According to HSE06, SnSSe (P2₁/m) has a theoretical energy gap of 1.45 eV. Experiment gives SnSSe (alloy, P-3m1) a band gap of 1.59 eV (nanostructure, diffuse reflectance).
At the PBEsol level, Ir₂PtCuAl₄ (C222) shows an elastic Debye temperature θ_D of 398.5 K.
At the rVV10 level, CuAgS₄O₁₀ (P1̄) (in the CuAgSe₄O₁₀ lattice) (remark: without LO-TO splitting) shows an ω_max(Γ) of 1005 cm⁻¹.
At the MS2 level, Au₆InSn (Fm3̄m) shows a mean density of states in a window of roughly ±0.2 eV centred on E_F of 0.308 states/eV per atom.
At the PBEsol level, Hf₂Mo (Cmcm) (+2% [010] uniaxial strain, lateral dimensions fixed) shows a mean density of states in a window of roughly ±0.2 eV centred on E_F of 1.200 states/eV per atom, an energy relative to the unstrained structure of 4.639 meV/atom and a uniaxial tensile stress (negative in compression) of 3.743 GPa.
At the LDA level, 1T-tin diselenide (P3̄m1) (+4.5% axial strain in the [112̄0] direction) shows an energy relative to the unstrained structure of 12.79 meV/atom and a uniaxial tensile stress (negative in compression) of 3.414 GPa.
At the MS2 level, Zr₆NiInGa (P6̄) (remark: doubtful: it includes the strain energy of another functional's geometry) shows a mixing energy relative to Zr₆NiIn₂ and Zr₆NiGa₂ in the P6̄2m structure of -0.362 meV/atom.
According to r²SCAN+D3(BJ), TePI (P3m1) has a formation energy from the elements of -0.05 eV per atom.
At the r2SCAN level, CuAu-type InGaAs₂ (remark: without LO-TO splitting) shows an ω_max(Γ) of 249 cm⁻¹.
At the r2SCAN level, In6N5P (P31m) shows a volume of 17.0 Å³ per atom.
According to HSE06, NaLiTa2S4 (P-3m1) has a theoretical energy gap of 1.05 eV.
At the r2SCAN level, In₂Al₄P₃As₃ (P3m1) (-1% biaxial strain parallel to (0001)) shows a lowest optical-branch frequency at the BZ center (negative for an imaginary mode) of 36.45 cm⁻¹.
According to rev-vdW-DF2, Co2N (Pnnm) has a mean density of states in a window of roughly ±0.2 eV centred on E_F of 0.898 states/eV per atom.
According to r2SCAN, wurtzite AlN (P63mc) (-2.25% biaxial strain in the (11-20) plane) has an energy relative to the unstrained structure of 13.90 meV/atom and a mean in-plane stress (negative in compression) of -9.475 GPa.
At the optB88-vdW level, WPt₂Co (Cmmm) shows a mean density of states in a window of roughly ±0.4 eV centred on E_F of 1.073 states/eV per atom, an electron spin polarization in an energy window around E_F of -49.39 % and a maximum site-projected spin moment of 1.866 μ_B.
According to r²SCAN+rVV10, Hf₃S₂Se₂Te₂ (P3m1) has a mean density of states in a window of roughly ±0.2 eV centred on E_F of 0.162 states/eV per atom.